Calculated properties

Within mBJ, Sn₂PbS₂Se (space group Cmc2₁) is found to have an average electron effective mass of 0.31 m_0. HfZrAl3 (space group Cc) (2 + 2 superlattice) was studied in DFT-r2SCAN, where its formation energy per atom equals -0.53 eV atom⁻¹. SnInMnMo₃C₂ (space group P3m1) (superlattice with 1/1 periodicity) was studied in PET-OMat-S (machine-learned potential), where its bulk modulus B0 equals 128 GPa. When AuIn2 (Fm-3m) is measured, the formation enthalpy is -18 kcal/mol (298.15 K). Within r²SCAN-L, AuIn2 (space group I4/mcm) (remark: doubtful: it includes the strain energy of another functional's geometry) is found to have a formation energy per atom of -0.15 eV atom⁻¹. Within DFT-PBEsol, intermetallic TaMoRh₂ (space group P4/mmm) (superlattice with 4/4 periodicity) is found to have a density of states within about 0.4 eV of the Fermi energy of 0.718 states/eV per atom. B₂SbP (space group Pmc2₁) was studied in DFT-r2SCAN, where its cell volume per atom equals 14.6 Å³/atom. VIr3 (space group Pm-3m) was studied in r²SCAN+SOC, where its density of states within about 0.4 eV of the Fermi energy equals 0.617 states/eV per atom. Within DFT-r2SCAN, Mn2Cu5Ni5 (space group Pmm2) (1 + 1 superlattice) (remark: not the ground state) is found to have a calculated bandgap of 0.00 eV. tetrataenite (FeNi) was studied in MEAM (force field), where its bulk modulus B0 equals 180 GPa. intermetallic IrCo₄ (space group I4/m) was studied in SevenNet-l3i5 (machine-learned potential), where its VRH shear modulus G equals 101.6 GPa, its Young's modulus (Voigt–Reuss–Hill average) equals 264.2 GPa, its C11 equals 321.9 GPa, its C12 equals 132.6 GPa, its C13 equals 199.5 GPa and its C33 equals 278.9 GPa. Within DFT-PBEsol, ordered Ta₀.₅Nb₀.₅Al₃ (space group P4/nmm) (superlattice with 2/2 periodicity) is found to have a calculated bandgap of 0.00 eV. Within DFT-PBEsol, intermetallic HfBi₂ (space group P4/nmm) is found to have a cell volume per atom of 26.3 Å³/atom. Within MGGAC, SnZrSi₂O₈ (space group I4̄) (superlattice with 1/1 periodicity) (remark: doubtful) is found to have a harmonic average of the effective mass of holes over crystal directions of 1.768 m_0. Within OFR2, ordered Mo₀.₅W₀.₅ (space group P4/nmm) (superlattice with 2/2 periodicity) is found to have a cell volume per atom of 15.6 Å³/atom. Al₃Ni₂CoPtRu (space group R3m) (superlattice with 1/1 periodicity) was studied in vdW-DF-cx, where its magnetic moment per atom equals 0.21 μB/atom. When ZnS (P63mc) is measured, the C44 is 28 GPa (single crystal, ultrasonic) and the Poisson's ratio is 0.31 (single crystal). When ZnS (sphalerite, F-43m) is measured, the transverse speed of sound is 2.56 km/s (mean value for mineral). When ZnS (zincblende, F-43m) is measured, the Debye temperature is 300 K (300 K). When ZnS (β, F-43m) is measured, the longitudinal speed of sound is 5.51 km/s. Within CHGNet 0.3.0 (machine-learned potential), wurtzite zinc(II) sulfide (space group P6₃mc) is found to have a C44 of 17.75 GPa, a Poisson's ratio (Hill) of 0.348, a longitudinal sound speed in the polycrystalline material of 4.939 km s⁻¹, a speed of sound (shear waves, polycrystal) of 2.385 km s⁻¹ and an elastic-constant Debye temperature TD of 292.6 K. Within MS0, intermetallic AuIn (space group Pnma) is found to have a density of states within about 0.4 eV of the Fermi energy of 0.297 states/eV per atom. Within rVV10, a 2D sheet of Mn₂SSe₂ (2L, θ = 180°, Se atop Se) is found to have a magnetic moment per atom of 1.55 μB/atom. Within DFT-r2SCAN, intermetallic MnFeAl₄ (space group P4/mmm) is found to have a magnetic moment per atom of 0.40 μB/atom. intermetallic CuNi (space group P6̄m2) (superlattice with 3/3 periodicity) was studied in DFT-PBEsol, where its density equals 9.351 g/cc, its mean nearest-neighbour (NN) spacing equals 2.462 angstrom, its lattice constant a equals 2.478 angstrom, its cell length c equals 12.25 angstrom, its mean interatomic distance between nickel and its 12 nearest neighbouring atoms equals 2.471 angstrom and its mean interatomic distance between copper and its 12 nearest neighbouring atoms equals 2.500 angstrom. Within DFT (LDA), intermetallic NbCu₂ (space group Fd3̄m) (remark: doubtful: it includes the strain energy of another functional's geometry) is found to have a formation energy per atom of 0.11 eV atom⁻¹. LaRu2AsSi (space group I4mm) was studied in r²SCAN+rVV10, where its density of states within about 0.4 eV of the Fermi energy equals 0.405 states/eV per atom. Within PET-OMat-S+D3(BJ) (machine-learned potential), Cu4SnGeS6 (space group P1) (2 + 2 superlattice) is found to have a cell volume per atom of 18.8 Å³/atom. intermetallic Pt₅In (space group Cmmm) was studied in MS-PBEl (remark: doubtful: it includes the strain energy of another functional's geometry), where its formation energy per atom equals -0.23 eV atom⁻¹. Within DFT-HSE06, Al4Se3STe2 (space group Cm) is found to have a formation energy per atom of -0.91 eV atom⁻¹. Within DFT-PBEsol, ScAlO₃ (scandium orthoaluminate) (space group Pm3̄m) is found to have an average electron effective mass of 0.59 m_0. ordered CoAlSi₀.₅Ge₀.₅ (space group P4/nmm) (superlattice with 2/2 periodicity) was studied in DFT-PBEsol, where its cell volume per atom equals 13.4 Å³/atom. Within DFT-PBEsol, ordered Cd₀.₅Hg₀.₅Se₀.₂₅Te₀.₇₅ (space group P3m1) (superlattice with 2/2 periodicity) is found to have a formation energy per atom of -0.29 eV atom⁻¹. Ga₃In₃P₄As₂ (space group C222) (superlattice with 2/2 periodicity) was studied in DFT-HSE06, where its cell volume per atom equals 23.8 Å³/atom. ordered Ta₀.₅Nb₀.₅Pd (space group Pmma) (superlattice with 1/1 periodicity) was studied in PET-MAD-S 1.6 (machine-learned potential), where its VRH shear modulus G equals 45.23 GPa, its Young's modulus (Voigt–Reuss–Hill average) equals 125.5 GPa, its Poisson's ratio (Hill) equals 0.388, its longitudinal sound speed in the polycrystalline material equals 4.483 km s⁻¹, its speed of sound (shear waves, polycrystal) equals 1.921 km s⁻¹ and its elastic-constant Debye temperature TD equals 254.0 K. Within DFT-PBEsol, LaYTa₂O₈ (lanthanum yttrium tantalum oxide) (space group P2/c) (superlattice with 2/2 periodicity) is found to have a formation energy per atom of -3.33 eV atom⁻¹. ordered CdSi₀.₅Ge₀.₅N₂ (space group I4̄) (superlattice with 3/3 periodicity) was studied in LAK, where its harmonic average of the effective mass of holes over crystal directions equals 1.122 m_0.